Simulation summary

compound; space group; system; functional; remark; result; measured
Ge3SiC2; P3m1; -; GFN1-xTB (tight binding); -; lowest q = 0 optical phonon frequency ν_opt (minus sign if imaginary) 52.69 cm⁻¹; -
MoTaS2Se2; -; ultrathin sheet, in-plane strain: +2%, biaxial; DFT-PBE; -; "density of states within about 0.2 eV of the Fermi energy 0.385 states/eV per atom; energy difference ΔE with respect to the unstrained lattice 10.56 meV atom⁻¹; mean normal membrane stress (tension positive) 2.571 N/m"; -
AgY2Ge2; P4/mbm; -1% biaxial strain in the (100) plane; DFT-PBEsol; -; mean atomic volume 21.1 Å³/atom; -
PbSrSn2O6; I-42m; -; PBE+D3; -; theoretical bandgap 1.23 eV; -
RbBH8O7; P-1, #2; -; MACE-MPA-0+D3(BJ) (machine-learned potential); -; lowest q = 0 optical phonon frequency ν_opt (minus sign if imaginary) 28.50 cm⁻¹; -
TaNbN2; Amm2; +1% uniaxial strain along [100]; MACE-MPA-0 (machine-learned potential); -; "energy difference ΔE with respect to the unstrained lattice 1.435 meV atom⁻¹; uniaxial stress (tension positive) 4.292 GPa"; -
HfGe3O8; Immm, #71; -; DFT-PBEsol; doubtful: it includes the strain energy of another functional's geometry; formation energy per atom -2.12 eV atom⁻¹; -
ordered AlP0.75As0.25; P-4m2, #115; -; DFT-PBE; -; me* 0.32 m_e; -
delta-Al3Ni2; -; -; DFT-PBEsol; -; formation energy per atom -0.62 eV atom⁻¹; formation enthalpy -283 kJ/mol (δ, 298 K)
ordered Zr0.25Ti0.75N; C2/m, #12; (010) in-plane biaxial strain of +3%, no out-of-plane cell relaxation; MACE-MPA-0 (machine-learned potential); -; "energy difference ΔE with respect to the unstrained lattice 29.22 meV atom⁻¹; average in-plane normal stress (+ tensile, − compressive) 14.12 GPa"; -
tin selenide (SnSe); -; ultrathin sheet, fixed GeSe cell; HSE06@PBE; -; theoretical minimum direct energy gap 1.648 eV; -
TiCdH3F3; Pmmm, #47; under uniaxial strain of -1.2% in the [010] direction; revPBE; -; magnetic moment 0.05 Bohr magnetons per atom; -
Ta4CN3; Pm-3m; -; SCAN; -; formation energy per atom -0.84 eV atom⁻¹; -
BiNaF2Br2; P4mm, #99; -; DFT-PBEsol; -; theoretical bandgap 1.51 eV; -
lithium tantalate (LiTaO3); C2/c, #15; under biaxial strain of -2% in the (100) plane; MACE-MPA-0 (machine-learned potential); -; "energy difference ΔE with respect to the unstrained lattice 4.053 meV atom⁻¹; average in-plane normal stress (+ tensile, − compressive) -2.700 GPa"; -
Zr3N2O3; Cmc21, #36; under biaxial strain of -0.75% in the (001) plane; DFT-r2SCAN; doubtful; me* 1.22 m_e; -
ordered W0.5Mo0.5S2; Pmma, #51; pressure: 1 GPa; DFT-HSE06; -; theoretical minimum direct energy gap 2.006 eV; W0.5Mo0.5S2 (alloy, 2H, P63/mmc) at ambient pressure: smallest direct gap 1.94 eV (80 K, reflectance spectroscopy)
B1 silver chloride; -; under uniaxial strain of +3% in the [001] direction; DFT-r2SCAN; -; static relative permittivity 12.5; unstrained AgCl (Fm-3m): static permittivity 12.3 (at 2 MHz)
H4MnO2Br2; C2/m, #12; under uniaxial strain of +1% in the [010] direction; DFT-r2SCAN; not the ground state; "maximum atom-resolved spin moment 4.544 μB; energy difference ΔE with respect to the unstrained lattice 0.059 meV atom⁻¹; uniaxial stress (tension positive) 0.221 GPa"; -
sodium chromium disulfide (NaCrS2); C2/m, #12; -; DFT-PBE; -; me* 0.67 m_e; -
LaSb2As3; P-6m2; -; PET-OMAD-S (machine-learned potential); -; formation energy per atom -0.34 eV atom⁻¹; -
SnTiZn2O6; R3, #146; -; rigid-ion Morse (force field); -; mean atomic volume 10.6 Å³/atom; -
rutile vanadium dioxide; P42/mnm, #136; -; DFT-PBEsol; -; "density of states within about 0.2 eV of the Fermi energy 0.502 states/eV per atom; spin polarization P close to the Fermi level 82.16 %; maximum atom-resolved spin moment 0.794 μB"; -
Mn2IrFe; Fm-3m, #225; under uniaxial strain of +0.5% in the [001] direction; DFT-PBE; -; theoretical bandgap 0.00 eV; -
LaY5Al2O12; Cm; -; PET-MAD-S 1.6 (machine-learned potential); -; mean atomic volume 13.5 Å³/atom; -
PbSiF6; R-3; -; DFT (LDA); doubtful; hole conductivity effective mass (directional harmonic mean) 4.315 m_e; -
CoTiGe; P-62m, #189; under biaxial strain of +1.6% in the (0001) plane; DFT-PBEsol; -; "unit-cell edge length a 6.185 Å; cell length c 3.647 Å; crystal density 7.399 g/cc; average nearest-neighbor distance 2.446 Å; shortest Ti–neighbor distance in the first coordination shell 2.592 Å; longest Ti–X distance (X = first-shell neighbor) 3.191 Å"; unstrained CoTiGe (Fe2P type, hexagonal, P-62m): a = 6.222, c = 3.727 Å (X-ray diffraction)
Nb5ZrN6; R32, #155; pressure: 6 GPa; DFT-PBEsol; -; "unit-cell edge length a 5.144 Å; cell length c 16.39 Å; crystal density 8.482 g/cc; average nearest-neighbor distance 2.170 Å; shortest Nb–neighbor distance in the first coordination shell 2.158 Å; longest Nb–X distance (X = first-shell neighbor) 2.197 Å"; -
CuO; P63/mmc; at 4.5 GPa; DFT-PBE; -; theoretical bandgap 0.00 eV; -
Sr2CrMoO6; Fm-3m; -; DFT-PBEsol; -; formation energy per atom -2.57 eV atom⁻¹; -
ordered Sn0.75Si0.25C; P-43m, #215; under biaxial strain of +1.6% in the (001) plane; DFT (LDA); -; "crystal density 6.295 g/cc; average nearest-neighbor distance 2.015 Å; shortest Sn–neighbor distance in the first coordination shell 2.163 Å; longest Sn–X distance (X = first-shell neighbor) 2.167 Å; strain perpendicular to the (001) plane -1.477 %"; -
ordered Hf0.75Zr0.25O2; Amm2, #38; -; DFT-PBEsol; -; longest Hf–X distance (X = first-shell neighbor) 2.060 Å; -